Computed values

| Compound | Symmetry | Case | Theory | Remark | Mean atomic volume [Å3/atom] | observed |
|---|---|---|---|---|---|---|
| Cs3MoO3H3 | R3 | -1% uniaxial strain along [1-100] | DFT (r2SCAN) | - | 20.4 | - |
| CoCu2Al4 | C2/m | - | hybrid DFT (HSE06) | - | 13.5 | - |
| Nb11W | Immm | at 20 GPa | DFT (r2SCAN) | - | 16.2 | - |
| CsYbBr3 | Pm-3m | - | hybrid DFT (HSE06) | doubtful: two programs disagree under PBEsol | 36.9 | - |
| Mo2Re2S7Te | Pm | - | HSE06+D3(BJ) | - | 17.2 | - |
| Hf4ZrRh | P4/mmm | +0.5% uniaxial strain along [001] | DFT (PBEsol) | - | 20.0 | - |
| Ti3WCo2Ge3 | Amm2 | - | SevenNet-l3i5 (machine-learned potential) | - | 14.5 | - |
| ordered PbSi0.6Ge0.4 | Cm | - | HSE03 | - | 30.4 | - |
| AlAgF6 | R-3 | -2% uniaxial strain along [0001] | AM05 | - | 11.9 | - |
| ordered Cs0.5Rb0.5CdSb0.5As0.5 | Amm2 | - | DFT (PBEsol) | - | 32.2 | - |
| InGa2BP4 | Pm | - | DFT (PBEsol) | - | 19.0 | - |
| antipolar orthorhombic zirconium oxide | - | +1.6% biaxial strain in the (001) plane | DFT (r2SCAN) | - | 11.6 | unstrained ZrO2 (P21/c): volume 11.73 Å³/atom (298 K, diffraction) |
| La2CrCu3P4 | P-4m2 | - | MS1 | - | 17.0 | - |
| Pb3ZrTiSnO9 | Cm | -1.5% biaxial strain in the (010) plane | DFT (r2SCAN) | - | 13.5 | - |
| MgCd2Se3 | P3m1 | - | DFT (PBEsol) | - | 27.5 | - |
| MnFe3Pd3Ni | Pmm2 | +0.8% biaxial strain in the (001) plane | DFT (PBEsol) | - | 13.0 | - |
| Al2GaSb2As | I4mm | - | DFT (r2SCAN) | - | 22.0 | - |
| CrSeSO8 | Cm | - | rev-vdW-DF2 | - | 13.3 | - |
| LaYO3 (lanthanum yttrium oxide) | P-6m2 | -1.6% biaxial strain in the (0001) plane | DFT (r2SCAN) | - | 20.1 | - |
| Ga2B2P3Sb | R3m | +3% biaxial strain in the (0001) plane | MACE-MPA-0 (machine-learned potential) | - | 18.7 | - |
| TiCu5Au4 | C2/m | - | DFT (r2SCAN) | - | 14.4 | - |
| C4Cl3CoO4Pb | R3 | - | r²SCAN+D3(BJ) | - | 20.1 | - |
| β-aluminium titanate | Cmcm | +1.2% biaxial strain in the (001) plane | rigid-ion Morse (force field) | doubtful: it relaxed to a cell whose proportions differ from the given one's by over 8% | 10.3 | - |
| Ti3Ni3PtP4 | Cm | - | DFT (r2SCAN) | - | 15.1 | - |